{"compound": "HgSTe5Zn5", "space_group": "P3m1, trigonal", "method": "LDA", "remark": "doubtful: the gap is so narrow that the bands may be crossed or inverted", "computed band gap [eV]": 0.04}
{"compound": "ordered GaSe0.75S0.25", "space_group": "P3m1, trigonal", "method": "PBE0@PBE", "computed band gap [eV]": 2.43}
{"compound": "Bi2Te3-type In2Te3", "observed": "In2Te3 (F-43m): band gap 1.0 eV (298 K)", "method": "r²SCAN+D4", "computed band gap [eV]": 0.00}
{"compound": "MgAg2SnS4", "space_group": "I-4", "method": "PBE", "computed band gap [eV]": 0.74}
{"compound": "MoVZn6", "space_group": "P4/mmm, tetragonal", "system": "(100)-plane biaxial strain: +0.8%", "method": "vdW-DF", "computed band gap [eV]": 0.00}
{"compound": "MoO6Te", "space_group": "Cmcm, orthorhombic", "method": "PBE", "computed band gap [eV]": 0.19}
{"compound": "YKO2", "space_group": "P63/mmc", "system": "at 1.5 GPa", "method": "HSE06@PBE", "computed band gap [eV]": 2.74}
{"compound": "Se4WZr", "space_group": "P3m1, trigonal", "method": "vdW-DF-C09", "computed band gap [eV]": 0.00}
{"compound": "Li2S4SnZn", "space_group": "I-4, tetragonal", "observed": "Li2S4SnZn (Pc): band gap 2.87 eV (powder, diffuse reflectance)", "method": "HSE06@PBE", "computed band gap [eV]": 3.15}
{"compound": "CdMgS4Zn2", "space_group": "P3m1, trigonal", "system": "ordered P3m1 structure with 20% unlike-atom pairs", "method": "WC", "computed band gap [eV]": 1.88}
{"compound": "ordered Ge0.5Si0.5O2", "space_group": "Cmmm, orthorhombic", "system": "(100) in-plane biaxial strain of +1%, no out-of-plane cell relaxation", "method": "GW (G0W0@PBEsol)", "computed band gap [eV]": 4.70}
{"compound": "IrAg2CuAl2", "space_group": "P-4m2", "system": "at 12 GPa", "method": "LAK", "computed band gap [eV]": 0.00}
{"compound": "WZ AlAs", "observed": "AlAs (zincblende, F-43m): band gap 2.15 eV (300 K, indirect, excitonic gap, photoluminescence)", "method": "PBE0", "computed band gap [eV]": 3.10}
{"compound": "Ce3O8Zr", "space_group": "C2/m, monoclinic", "method": "PBEsol", "computed band gap [eV]": 2.00}
{"compound": "AsSc", "space_group": "F-43m, cubic", "observed": "AsSc (Fm-3m): band gap 0 eV (metallic, no gap)", "method": "PBEsol", "computed band gap [eV]": 1.48}
{"compound": "Al2GaInN12Sc8", "space_group": "P-1, triclinic", "system": "(001)-plane biaxial strain: -3%", "method": "LDA", "computed band gap [eV]": 0.55}
{"compound": "Al2GaIn3N6", "space_group": "P31m, trigonal", "method": "PBEsol", "computed band gap [eV]": 0.76}
{"compound": "SiGe", "space_group": "P3m1", "observed": "Si0.5Ge0.5 (alloy, amorphous): optical gap 1.45 eV (film, hydrogenated a-Si,Ge:H, about 50 at.% Ge, glow discharge, Tauc plot)", "method": "GW (G0W0@PBE)", "computed band gap [eV]": 0.79}
{"compound": "Ca2Pb3Sn3", "space_group": "P-4m2", "system": "+1.5% biaxial strain in the (001) plane", "method": "PBE+D3(BJ)", "computed band gap [eV]": 0.00}
{"compound": "AgLiNa6S4", "space_group": "C2/m, monoclinic", "system": "(010)-plane biaxial strain: +1%", "method": "HSE06@PBE", "computed band gap [eV]": 3.43}
{"compound": "ordered Cd0.5Zn0.5Te", "space_group": "P3m1, trigonal", "system": "at 1.5 GPa", "method": "HSE06@PBE", "computed band gap [eV]": 1.67}
{"compound": "ordered Mg0.4Cd0.6Te", "space_group": "R3m, rhombohedral", "system": "uniaxially strained by +2% along [0001], zero transverse strain", "observed": "Mg0.4Cd0.6Te (alloy, F-43m): band gap 2.35 eV (film, 5 K)", "method": "PBEsol", "computed band gap [eV]": 1.03}
{"compound": "LiO8S2Y", "space_group": "Amm2, orthorhombic", "method": "PBE0@PBE", "computed band gap [eV]": 7.95}
{"compound": "La3O6Y", "space_group": "P3m1, trigonal", "system": "under uniaxial strain of -1% in the [1-100] direction", "method": "revPBE", "computed band gap [eV]": 3.93}
{"compound": "Pd2S2SeTe", "system": "two-dimensional structure, biaxially strained in plane by +1%", "method": "PBE", "computed band gap [eV]": 1.05}
{"compound": "N2NbZr", "space_group": "P4/mmm, tetragonal", "method": "AM05", "computed band gap [eV]": 0.00}
{"compound": "O9PbSn3Sr2", "space_group": "P4/mmm, tetragonal", "system": "at 4.5 GPa", "method": "PBEsol", "computed band gap [eV]": 1.66}
{"compound": "CuPt-ordered In0.5Ga0.5As", "observed": "In0.5Ga0.5As (alloy, F-43m): band gap 0.81 eV", "method": "HSE06", "computed band gap [eV]": 0.24}
{"compound": "AsLi6NbO8", "space_group": "P2, monoclinic", "system": "uniaxially strained by +3% along [010], zero transverse strain", "method": "RPBE", "computed band gap [eV]": 3.22}
{"compound": "GaP", "space_group": "R-3m", "system": "+1% biaxial strain in the (11-20) plane", "observed": "unstrained GaP (sphalerite, F-43m): band gap 2.35 eV (298 K)", "method": "revPBE+D3(BJ)", "computed band gap [eV]": 0.74}
{"compound": "O6Sn2TiZr", "space_group": "R3m, rhombohedral", "method": "PBE0", "computed band gap [eV]": 3.89}
{"compound": "ordered Sn0.25Si0.75O2", "space_group": "C2/m, monoclinic", "system": "at 3 GPa", "method": "PBEsol", "computed band gap [eV]": 3.45}